- VFe4AlGe2 (space group R-3m): DD-r²SCANH+SOC calculated band gap 0.62 eV
- SnO2 (space group Pnma): r²SCAN50 calculated smallest direct gap 6.384 eV [measured: SnO2 (rutile, P42/mnm): band gap = 3.6 eV (single crystal)]
- Ga3B2P5 (space group Imm2): SevenNet-0 (machine-learned potential) transverse speed of sound in a polycrystal 3.025 km/s, elastic Debye temperature 395.0 K
- YTiInAl (space group P4mm): r²SCAN+D3(BJ)-ATM (remark: not the ground state) density of states within about 0.2 eV of the Fermi level 0.458 states/eV per atom, mean Fermi velocity 3.510 10⁵ m/s, spin polarisation near the Fermi level 6.88 %, largest spin moment on one atom 1.115 μB
- Sr2AuO4 (space group I4/mmm): MACE-MPA-0 (machine-learned potential) shear modulus (Hill average) 43.50 GPa, Young's modulus (Hill average) 112.8 GPa, elastic constant C11 152.8 GPa, elastic constant C12 45.77 GPa, elastic constant C13 59.34 GPa, elastic constant C33 208.6 GPa
- Ba2CuTeO6 (space group I4/mmm): DFT (PBEsol) (remark: without LO-TO splitting) top optical phonon 619 cm⁻¹
- Nb2GaP (space group R-3m): r2SCAN meta-GGA volume 17.1 Å³ per atom
- Rh4NiRuAl6 (space group I4/mmm): r2SCAN meta-GGA lowest optical phonon at the zone centre (negative if imaginary) 122.6 cm⁻¹
- NaScOsH6 (space group F-43m): PET-MAD-S 1.6 (machine-learned potential) (remark: without LO-TO splitting) top optical phonon 2074 cm⁻¹
- Mn6InGaC2 (space group Fm-3m): HSE06 hybrid DFT volume 14.7 Å³ per atom
- Sn2In2STe4 (space group P-3m1): SCAN+rVV10 calculated band gap 0.00 eV
- Cd4MgZnSe5Te (space group Cm): HSE06 hybrid DFT volume 28.6 Å³ per atom
- SrCaBeP2 (space group Cmc21): DFT (PBEsol) calculated band gap 0.59 eV
- MoTaC2 (space group P3m1): MACE-MPA-0 (machine-learned potential) (remark: doubtful: the cell is unstable against strain in DFT) elastic constant C11 245.9 GPa, elastic constant C12 309.7 GPa, elastic constant C13 162.8 GPa, elastic constant C33 355.6 GPa, elastic constant C44 82.70 GPa
- Mg3Zn4O7 (space group R3m), +1% biaxial strain in the (0001) plane: DFT (PBEsol) (remark: doubtful) mean electronic relative permittivity 4.155, long-wavelength refractive index (mean over directions) 2.038
- orthorhombic SnSe (space group Pnma), +4.5% shear strain between [010] and [100]: optB88-vdW lowest optical phonon at the zone centre (negative if imaginary) 27.51 cm⁻¹
- Ir2Si (space group P-62m): PET-OMat-S (machine-learned potential) volume 14.3 Å³ per atom
- ordered MgSe0.5Te0.5 (space group R-3m), +0.5% uniaxial strain along [1-100]: SOGGA11 calculated band gap 0.79 eV
- ordered Sn0.125Ge0.75Si0.125 (space group I-4), +3% biaxial strain in the (001) plane: SevenNet-0 (machine-learned potential) (remark: without LO-TO splitting) top optical phonon 292 cm⁻¹
- AgRhO2 (space group P63/mmc): M05-2X calculated band gap 5.61 eV [measured: AgRhO2 (R-3m): optical gap = 1.7 eV (the onset of absorption, at an unstated temperature, by diffuse reflectance, on a powder in KBr)]
- Y2SiSe (space group P4/mmm): TM energy of formation -1.41 eV per atom
- Sc3GeSe2 (space group Immm), +3% uniaxial strain along [100], other dimensions held: HSE12 calculated band gap 0.00 eV
- In4NPAs2 (space group Amm2): PET-MAD-S 1.6 (machine-learned potential) volume 24.1 Å³ per atom
- MgFeNi2C (space group P4/mmm), -1% uniaxial strain along [100]: PBEsol+DMFT largest lasting moment of a d shell in the paramagnet 0.760 μB, largest instantaneous moment of a d shell 1.827 μB, mass enhancement of the quasiparticles 1.887